| compound | symmetry | case | functional | remark | result | measured |
|---|---|---|---|---|---|---|
| Mn3SnC | P-4m2 | - | optB88-vdW | - | formation energy 0.00 eV per atom | - |
| NiPt₂Fe | P4/mmm | - | DFT-PBE | - | net magnetization 1.19 μB per atom | - |
| Al₂YLaO₆ | R32 | - | DFT-PBEsol | - | formation energy -3.43 eV per atom | - |
| TiHfPb₂O₆ | I4mm | (100) plane strained biaxially by +2% | RPBE | - | calculated minimum direct energy gap 2.610 eV | - |
| ZnNi₂Mn | Pmmm | applied [010]–[100] shear of +4.5% | PBE+rVV10L | - | D(E) averaged from about 0.2 eV below to about 0.2 eV above EF 0.438 states/eV per atom; Fermi velocity averaged over the Fermi surface 4.513 10⁵ m/s; spin polarization ratio near the Fermi energy 3.09 %; highest spin magnetic moment among all atomic sites 3.372 μB; energy difference ΔE with respect to the unstrained lattice 9.122 meV atom⁻¹; τ 5.431 GPa | - |
| Hf₂LuKO₆ | Amm2 | under 15 GPa | rSCAN | - | calculated VBM–CBM gap 4.81 eV | - |
| alpha-Ti | - | - | DFT-PBE | - | bulk resistivity × MFP, basal plane 12.43 10⁻¹⁶ Ω m²; ρ0 × λ (∥ c) 9.886 10⁻¹⁶ Ω m² | - |
| HfCO4 | Pmmm | at 5 GPa | DFT-PBEsol | - | atomic volume 9.7 Å^3/atom | - |
| α-Ca | - | - | DFT (r2SCAN) | - | atomic volume 43.2 Å^3/atom | volume 43.34 Å³/atom (diffraction) |
| MoIr | P-3m1 | - | SevenNet-l3i5 (machine-learned potential) | - | atomic volume 15.4 Å^3/atom | MoIr (Pmma): volume 14.64 Å³/atom (diffraction) |
| Lu₂Si₂O₇ | C2/m | - | revTPSS | doubtful: it includes the strain energy of another functional's geometry | formation energy -3.31 eV per atom | - |
| MoReSe₄ | P-6m2 | - | DFT (LDA) | doubtful: it includes the strain energy of another functional's geometry | formation energy -0.42 eV per atom | - |